Calculated properties

Experiment gives unstrained GaN (zincblende, F-43m) a band gap of 3.3 eV (0 K, direct). With GGA-PBEsol, we obtain for zinc-blende GaN (on the lattice of AlN) a calculated lowest direct band-gap energy E_dir of 2.242 eV.
With GFN1-xTB (tight binding), we obtain for C2 Ti1 V1 (R-3m) (+2% biaxial strain in the (11-20) plane) a volume of 9.3 A^3/atom.
With rev-vdW-DF2, we obtain for Ge2 S5 Sb1 Sc1 (P3m1) (remark: doubtful) an effective mass of electrons of 0.77 mₑ.
Experiment gives O3 Sn1 Ti1 (R-3) at ambient pressure a band gap of 1.82 eV (powder, diffuse reflectance). Calculations on O3 Sn1 Ti1 (Amm2) (at 10 GPa) with r²SCAN yield a calculated band gap of 1.14 eV.